{"formula": "C15 ScAl2", "sg": "No. 227", "xc": "r²SCAN", "lattice parameter along the a axis [Å]": 7.557, "ρ_calc [g/cm³]": 3.045, "average nearest-neighbor distance [Å]": 2.825, "expt.": "a = 7.58 Å (powder XRD), density 3.017 g/cm³ (X-ray density)"}
{"formula": "HfNbC2", "sg": "P4/mmm", "xc": "PET-MAD-S 1.6 (machine-learned potential)", "elastic tensor component C44 [GPa]": 139.2, "Poisson's ratio from the Hill-averaged bulk and shear moduli": 0.215, "longitudinal sound velocity v_l (polycrystalline) [km s⁻¹]": 6.846, "speed of sound (shear waves, polycrystal) [km s⁻¹]": 4.127, "Debye temperature from elastic wave velocities [K]": 597.6}
{"formula": "Sc3In2N5", "sg": "No. 12", "case": "-0.75% strain applied along the [001] axis", "xc": "PET-OMat-S+D3(BJ) (machine-learned potential)", "strain-induced change in total energy [meV atom⁻¹]": 0.620, "uniaxial stress (+ tensile, − compressive) [GPa]": -2.338}
{"formula": "scandium aluminate (ScAlO3)", "sg": "No. 8", "case": "-3.6% axial strain along [001] at fixed cross-section", "xc": "PBEsol", "average nearest-neighbor distance [Å]": 1.846, "minimum first-shell coordination distance d_min of O [Å]": 1.770, "distance from O to its farthest first-shell neighbor [Å]": 2.134}
{"formula": "InGa4P2As3", "sg": "No. 160", "xc": "PBEsol", "electron effective mass [m₀]": 0.04}
{"formula": "Ta6CN2", "sg": "P312", "case": "-0.8% biaxial strain in the (10-10) plane", "xc": "BLYP", "calculated band-gap energy [eV]": 0.0}
{"formula": "Ba2TiVO6", "sg": "No. 123", "case": "+3% strain applied along the [001] axis", "xc": "r²SCAN", "lattice parameter along the a axis [Å]": 3.928, "unit-cell edge length c [Å]": 8.209, "ρ_calc [g/cm³]": 6.156, "average nearest-neighbor distance [Å]": 2.141, "minimum first-shell coordination distance d_min of V [Å]": 1.964, "distance from V to its farthest first-shell neighbor [Å]": 2.038}
{"formula": "SnGe", "sg": "No. 186", "case": "+1.2% strain applied along the [0001] axis", "xc": "MACE-MPA-0 (machine-learned potential)", "average volume per atom [Å3/atom]": 29}
{"formula": "NaLiTa2Se6", "sg": "No. 146", "xc": "PBE", "ρ_calc [g/cm³]": 6.056, "average nearest-neighbor distance [Å]": 2.528, "lattice parameter along the a axis [Å]": 6.835, "unit-cell edge length c [Å]": 17.60, "mean distance between the Se site and its first-shell neighbors [Å]": 2.677}
{"formula": "In2SeS", "sg": "P-6m2", "xc": "PBE+D3", "reciprocal of the direction-averaged inverse hole effective mass [m₀]": 0.152}
{"formula": "W3Se5S", "case": "free-standing 2D crystal, biaxially strained in plane by +1%", "xc": "PBEsol", "average nearest-neighbor distance [Å]": 2.474, "thickness between the outermost atoms [Å]": 3.376, "minimum first-shell coordination distance d_min of S [Å]": 2.401, "distance from S to its farthest first-shell neighbor [Å]": 2.401}
{"formula": "HfTi2VSi8", "sg": "No. 6", "xc": "PET-OMAD-S (machine-learned potential)", "remark": "without LO-TO splitting", "highest Γ-point phonon frequency [cm⁻¹]": 451}